Simulation summary

SevenNet-l3i5 (machine-learned potential) predicts that GeIr7 (Fm-3m) has a longitudinal speed of sound in a polycrystal of 4.828 km/s, a transverse speed of sound in a polycrystal of 2.246 km/s and an elastic Debye temperature of 308.6 K. r2SCAN+D3(BJ) predicts that AlB2-type molybdenum diboride ((11-20)-plane biaxial strain: +1.5%) has a density of states within about 0.2 eV of the Fermi level of 0.484 states/eV per atom, a mean Fermi velocity of 6.607 10⁵ m/s, an energy relative to the unstrained cell of 7.756 meV/atom and a mean in-plane stress, positive in tension of 9.385 GPa. B1WC predicts that BeHg4Se5 (I-4) ((100)-plane biaxial strain: +1.6%) (remark: doubtful: the run may have ended in a false, metastable or unconverged electronic or spin state) has a theoretical smallest direct gap of 0.152 eV. mBEEF gives CGa2Y4 (I4/mmm) a volume of 24.1 Å³/atom. MVS gives AgAlPtRu (F-43m) a mean Fermi velocity of 3.097 10⁵ m/s, a spin polarisation near the Fermi level of -50.70 % and a largest spin moment on one atom of 0.797 μB. r²SCAN predicts that AgCoLa2Mg (P4/mmm) has a lattice constant a of 5.165 Å, a lattice constant c of 4.986 Å, a density of 5.854 g/cm³ and a mean distance to the nearest neighbour of 2.748 Å. PBEsol gives NbO12Y6 (R-3) a theoretical band gap of 0.00 eV. HSE06 gives RaBi2O6 (P-31m) (on the lattice of RaSb2O6) a theoretical band gap of 3.37 eV. PBEsol predicts that Co6RhRu (Pmm2) has a lattice constant a of 2.550 Å, a lattice constant b of 7.989 Å, a lattice constant c of 4.415 Å, a density of 10.29 g/cm³, a mean distance to the nearest neighbour of 2.447 Å and a shortest distance from Rh to its first shell of neighbours of 2.534 Å. OFR2 predicts that Tl6Zr (Fm-3m) has an energy of formation of 0.07 eV/atom. Experiment gives HfO2 (P21/c) a formation enthalpy of -1144.7 kJ/mol (monoclinic, 298 K). r²SCAN predicts that m-hafnium oxide has an energy of formation of -3.93 eV/atom. rev-vdW-DF2 predicts that I4MgV (P2/m) has an energy of formation of -1.06 eV/atom. MACE-MPA-0 (machine-learned potential) predicts that Ba2FeTaO6 (P4/mmm) (remark: not the ground state) has a shear modulus (Hill average) of 80.89 GPa, a Young's modulus (Hill average) of 203.8 GPa, an elastic constant C11 of 272.0 GPa, an elastic constant C12 of 95.58 GPa, an elastic constant C13 of 92.92 GPa and an elastic constant C33 of 185.9 GPa. r²SCAN predicts that Cu2I4Mg (I-42m) has a mean electron mass of 0.25 m_e. r2SCAN+rVV10 gives MoSe8Ti2Zr (C2/m) ((100)-plane biaxial strain: +1.5%) a volume of 23.1 Å³/atom. When C5H5Br5 (P21/c) is measured, a = 10.635, b = 8.46, c = 11.203 Å (single crystal, 150 K, single-crystal X-ray diffraction, on the paper's own axes). r2SCAN+D3(BJ) gives C5H5Br5 (P21/c) a lattice constant a of 10.63 Å, a lattice constant b of 8.400 Å, a lattice constant c of 11.18 Å, a density of 3.150 g/cm³, a mean distance to the nearest neighbour of 1.378 Å and a β of the conventional cell of 101.0 °. HSE06 gives GaInS3 (P61) ((0001)-plane biaxial strain: -2%) a strain normal to the (0001) plane of 1.262 %. vdW-DF3-opt1 predicts that AlIn5P3Sb3 (Amm2) has a theoretical band gap of 0.00 eV. HSE06+D3 predicts that Pt2S3Se3Ti (P3m1) ((0001)-plane biaxial strain: -1.6%) has a theoretical smallest direct gap of 0.876 eV, an energy relative to the unstrained cell of 6.103 meV/atom and a mean in-plane stress, positive in tension of -3.117 GPa. MS-B86bl gives L12 Co3V an energy of formation of -0.18 eV/atom. LDA gives B4C4La (P-6m2) ((0001)-plane biaxial strain: +2.4%) a volume of 13.1 Å³/atom. optPBE-vdW gives F3Ge3O4Sb (R3) a volume of 17.0 Å³/atom. LDA gives AgS2Y (R3m) a mean electron mass of 0.59 m_e. r²SCAN gives tetragonal SiS2 (I-42d) a mean electron mass of 0.51 m_e.